B1 sodium bromide by rev-vdW-DF2 -> volume 26.4 Å^3/atom [measured: volume 26.64 Å³/atom (diffraction)]
Bi₇F₁₁O₅ in C2, #5 by HSEsol -> formation energy -2.07 eV atom⁻¹